Q: What does LDA give for IO<sub>3</sub>Rb (R3c, No. 161)?
A: The calculated band gap is 2.07 eV.
In experiments on IO3Rb (R3m), the band gap is 4.0 eV (powder).

Q: What does HSE06 give for AuAg4Sb (P2/m)?
A: The calculated band gap is 0.00 eV.

Q: What does PBEsol+D3 give for C<sub>6</sub>Si<sub>5</sub>Sn (P31m, No. 157)?
A: The calculated band gap is 2.31 eV.

Task: estimate the r2SCAN result for Zr2Pt2AlSb (I-42d).
Answer: calculated band gap 1.23 eV